Calculated properties

| crystal | symmetry | system | functional | remark | volume [Å³ per atom] | measured |
|---|---|---|---|---|---|---|
| Sc2Pd3In2 | No. 166 | - | N12 | - | 19 | - |
| ordered NbAs0.25P0.75 | No. 5 | -0.75% isotropic strain within the (001) plane | DFT-PBEsol | - | 16 | - |
| Al2B3N4Sb | No. 44 | - | DFT (r2SCAN) | - | 11 | - |
| ordered MgHf0.5Zr0.5N2 | No. 10 | - | MS-PBEl | - | 11 | - |
| ordered Ti2BiSb2.5As0.5 | No. 38 | -2.4% isotropic strain within the (010) plane | hybrid DFT (HSE06) | - | 21 | - |
| YGaTe3 | No. 36 | - | HSE06+D3(BJ) | - | 32 | - |
| W2Ni4Al3Ge3 | No. 139 | - | DFT-PBEsol | - | 13 | - |
| LaZnSi3 | No. 119 | - | DFT (LDA) | - | 18 | - |
| V6AlGe | No. 38 | - | DFT (r2SCAN) | - | 14 | - |
| Ti6Se5O | P-62m | - | hybrid DFT (HSE06) | - | 16 | - |
| SrAlInSnO6 | No. 146 | - | DFT (r2SCAN) | - | 12 | - |
| Ca4BiTe2I | No. 139 | - | DFT (r2SCAN) | - | 34 | - |
| SnGe2 | No. 164 | +0.5% isotropic strain within the (0001) plane | GFN1-xTB (tight binding) | - | 27 | - |
| MgSe | No. 156 | - | DFT (r2SCAN) | - | 26 | - |
| ordered Cd0.2Zn0.8S0.8Te0.2 | No. 160 | - | hybrid DFT (HSE06) | - | 23 | - |
| K2TeCl4 | I4/mmm | - | WC | - | 30 | - |
| ordered In0.25Al0.75N | No. 6 | -2% isotropic strain within the (010) plane | DFT-PBEsol | - | 11 | - |
| CaAc2O4 | No. 139 | - | MACE-MPA-0 (machine-learned potential) | - | 17 | - |
| Rb2SeF6 | No. 225 | - | PET-MAD-S 1.6 (machine-learned potential) | - | 17 | - |
| TiAg | No. 51 | - | HISS | doubtful | 18 | TiAg (P4/mmm): volume = 17.17 Å³/atom (diffraction) |
| ordered Ga0.75Al0.25P0.25Sb0.75 | No. 8 | +1% isotropic strain within the (010) plane | PET-OMat-S (machine-learned potential) | - | 28 | - |
| Ag2Au2Sn | No. 8 | - | hybrid DFT (HSE06) | - | 19 | - |
| Mg5CdZn4Sn2 | I4/mmm | +0.8% biaxial strain in the (001) plane | r2SCAN+D3(BJ) | - | 19 | - |
| ordered PbSe0.5Te0.5 | No. 129 | +1.6% isotropic strain within the (001) plane | r2SCAN+rVV10 | - | 33 | - |
| Hf4Nb3 | No. 139 | - | PET-OMat-S (machine-learned potential) | - | 20 | - |
| Sr3La3P3TeSe2 | No. 8 | - | DFT-PBEsol | - | 29 | - |
| NbS | No. 187 | +1% isotropic strain within the (10-10) plane | MS-B86bl | - | 16 | unstrained NbS (P-6m2): volume = 15.55 Å³/atom (diffraction) |
| ordered LiTlS0.5Te0.5Se | No. 1 | - | HSEsol | - | 27 | - |
| SrS2 | Immm | - | MACE-MPA-0 (machine-learned potential) | - | 27 | - |
| AuAsTe4 | No. 12 | pressurized to 3 GPa | hybrid DFT (HSE06) | - | 25 | - |
| BaAl | I4/mmm | - | PET-OMAD-S (machine-learned potential) | - | 33 | - |
| SrMgO2 | No. 152 | - | r2SCAN+D4 | - | 15 | - |